Computed values

formula & symmetry & system & functional & calculated minimum direct band gap [eV] & experimental value \\
\hline
SrCaTi2O6 & R3m & - & optB86b-vdW & 2.206 & - \\
Cs$_2$CdSe$_2$O$_6$ & R-3m, rhombohedral & using the Rb$_2$CdSe$_2$O$_6$ cell parameters & DFT (PBEsol) & 4.293 & - \\
HgZnPI & Pmm2 & +2% biaxial strain in the (001) plane, other dimensions held & PBE+D3(BJ) & 1.173 & - \\
2H-WSSe & P63mc & +5.4% shear strain between [0001] and [11-20] & HSE06 hybrid DFT & 2.229 & WSSe (alloy, P63/mmc): optical gap 1.77 eV (1 layer, micro-photoluminescence peak) \\